DFT results

PBE+D3(BJ) predicts that ZnZrI6 (R3) has a lowest Γ-point phonon frequency excluding acoustic modes (imaginary reported as negative) of 30.99 cm^-1. SevenNet-l3i5 (machine-learned potential) predicts that Hf3Mo3Sn2 (R32) has a lowest Γ-point phonon frequency excluding acoustic modes (imaginary reported as negative) of 85.50 cm^-1. DFT (PBE) predicts that Li₂InGaO₄ (P6̄m2) has a lowest Γ-point phonon frequency excluding acoustic modes (imaginary reported as negative) of -148.3 cm^-1. GFN1-xTB (tight binding) gives Ge₃Si (C2/m) a lowest Γ-point phonon frequency excluding acoustic modes (imaginary reported as negative) of 67.36 cm^-1. PET-OMat-S (machine-learned potential) gives GaAl₂N₂P (P2₁) a lowest Γ-point phonon frequency excluding acoustic modes (imaginary reported as negative) of 139.8 cm^-1. MACE-MPA-0 (machine-learned potential) predicts that La₂YTi₃O₉ (P4/mmm) has a lowest Γ-point phonon frequency excluding acoustic modes (imaginary reported as negative) of -125.3 cm^-1. Measurements on unstrained PbTiO3 (P4mm) find an electronic permittivity of 6.25. Measurements on unstrained PbTiO3 (tetragonal, P4mm) find a refractive index of 2.75 (at 589 nm). DFT (PBE) predicts that tetragonal PTO (-1.2% [100] uniaxial strain) has a lowest Γ-point phonon frequency excluding acoustic modes (imaginary reported as negative) of 94.23 cm^-1, a mean electronic dielectric constant ε_∞ of 6.130 and a zero-frequency electronic refractive index (directional average) of 2.476. DFT (PBEsol) gives Cd2SSe (P-4m2) (+4.5% biaxial strain in the (001) plane) a lowest Γ-point phonon frequency excluding acoustic modes (imaginary reported as negative) of 49.54 cm^-1. PET-OMat-S+D3(BJ) (machine-learned potential) gives BaCl₂ (barium chloride) (Pnma) a lowest Γ-point phonon frequency excluding acoustic modes (imaginary reported as negative) of 33.77 cm^-1. r2SCAN meta-GGA predicts that LiRhSc2 (Fm-3m) has a lowest Γ-point phonon frequency excluding acoustic modes (imaginary reported as negative) of 147.4 cm^-1. AM05 gives wurtzite indium(III) nitride (P6₃mc) (-1.5% [0001] uniaxial strain) a lowest Γ-point phonon frequency excluding acoustic modes (imaginary reported as negative) of 85.88 cm^-1. GFN1-xTB (tight binding) gives rhombohedral Bi2Se3 (R-3m) a lowest Γ-point phonon frequency excluding acoustic modes (imaginary reported as negative) of 46.48 cm^-1. DFT (PBEsol) predicts that CdSiN₂ (R3m) (fixed ZnSiN₂ cell) has a lowest Γ-point phonon frequency excluding acoustic modes (imaginary reported as negative) of 47.87 cm^-1. MACE-MPA-0 (machine-learned potential) gives Sc₂InGaO₆ (P6̄m2) a lowest Γ-point phonon frequency excluding acoustic modes (imaginary reported as negative) of -123.8 cm^-1. DFT (PBE) predicts that Ga₄P₃As (Amm2) has a lowest Γ-point phonon frequency excluding acoustic modes (imaginary reported as negative) of 68.09 cm^-1. PET-MAD-S 1.6 (machine-learned potential) gives HfSi3C2Ge2 (Cm) a lowest Γ-point phonon frequency excluding acoustic modes (imaginary reported as negative) of 81.59 cm^-1. r2SCAN meta-GGA gives Mg₂AsH (P4/mmm) a lowest Γ-point phonon frequency excluding acoustic modes (imaginary reported as negative) of 104.3 cm^-1. Experimentally, SiC (4-layer polytype, P63mc) has a size of the birefringence of 0.0543 (doped, at 584 nm, interference fringes in a prism). Experimentally, unstrained SiC (4-layer polytype, P63mc) has an electronic permittivity of 6.78 (along c, fit to measured refractive indices). Experimentally, unstrained SiC (4H, P63mc) has a refractive index of 2.7. DFT (PBE) predicts that 4H-silicon carbide (+3% [0001] uniaxial strain, lateral dimensions fixed) has a lowest Γ-point phonon frequency excluding acoustic modes (imaginary reported as negative) of 189.6 cm^-1, a mean electronic dielectric constant ε_∞ of 7.240, a zero-frequency electronic refractive index (directional average) of 2.691 and a birefringence (n_e − n_o) of 0.104. EAM (force field) predicts that CsCl-type MgPd (Pm3̄m) (+3% [001] uniaxial strain, lateral dimensions fixed) has a lowest Γ-point phonon frequency excluding acoustic modes (imaginary reported as negative) of 259.9 cm^-1. PBE+D3(BJ) predicts that 1T-tin(IV) sulfide (+1% [11̄00] uniaxial strain, lateral dimensions fixed) has a lowest Γ-point phonon frequency excluding acoustic modes (imaginary reported as negative) of 194.8 cm^-1. DFT (PBE) predicts that an ultrathin sheet of MoTe₂ (molybdenum ditelluride) (under an in-plane biaxial strain of +2.4%) has a lowest Γ-point phonon frequency excluding acoustic modes (imaginary reported as negative) of 112.4 cm^-1. PBE+D3(BJ) predicts that HgZnS₂ (P3m1) (biaxial ε_∥ = +0.5%, (101̄0) plane) has a lowest Γ-point phonon frequency excluding acoustic modes (imaginary reported as negative) of 27.32 cm^-1. SevenNet-l3i5 (machine-learned potential) predicts that SrCeNiO4 (I4mm) has a lowest Γ-point phonon frequency excluding acoustic modes (imaginary reported as negative) of -108.8 cm^-1. rigid-ion Morse (force field) predicts that ZrGe₃O₈ (P2/m) has a lowest Γ-point phonon frequency excluding acoustic modes (imaginary reported as negative) of 143.8 cm^-1. DFT (PBE) gives AuCu₂ (Fd3̄m) a lowest Γ-point phonon frequency excluding acoustic modes (imaginary reported as negative) of 69.90 cm^-1. DFT (PBE) gives SrMgCuAs₂ (P3m1) a lowest Γ-point phonon frequency excluding acoustic modes (imaginary reported as negative) of 86.21 cm^-1. DFT (PBEsol) gives Y₂O₂Te (yttrium oxytelluride) (I4/mmm) (biaxial ε_∥ = +2%, (001) plane) a lowest Γ-point phonon frequency excluding acoustic modes (imaginary reported as negative) of 61.27 cm^-1, a mean electronic dielectric constant ε_∞ of 7.410, a zero-frequency electronic refractive index (directional average) of 2.722 and a birefringence (n_e − n_o) of -0.432. DFT (PBEsol) gives ScAlN₂ (P4/mmm) a lowest Γ-point phonon frequency excluding acoustic modes (imaginary reported as negative) of 190.2 cm^-1. PET-OMAD-S+D3(BJ) (machine-learned potential) gives CdZnTe2 (P3m1) a lowest Γ-point phonon frequency excluding acoustic modes (imaginary reported as negative) of 31.06 cm^-1. PET-MAD-S 1.6 (machine-learned potential) predicts that cubic perovskite potassium tin iodide (Pm3̄m) (external pressure of 6 GPa) has a lowest Γ-point phonon frequency excluding acoustic modes (imaginary reported as negative) of 12.16 cm^-1. Experimentally, unstrained CaO (Fm-3m) has an electronic permittivity of 3.28 (square of refractive index). PBEsol+D4 gives rock salt quicklime (biaxial ε_∥ = +1%, (001) plane) a lowest Γ-point phonon frequency excluding acoustic modes (imaginary reported as negative) of 255.3 cm^-1 and a mean electronic dielectric constant ε_∞ of 3.854. DFT (PBEsol) predicts that Hf₃ZrO₈ (Amm2) (+3% [001] uniaxial strain, lateral dimensions fixed) has a lowest Γ-point phonon frequency excluding acoustic modes (imaginary reported as negative) of 56.09 cm^-1, a mean electronic dielectric constant ε_∞ of 5.185 and a zero-frequency electronic refractive index (directional average) of 2.277.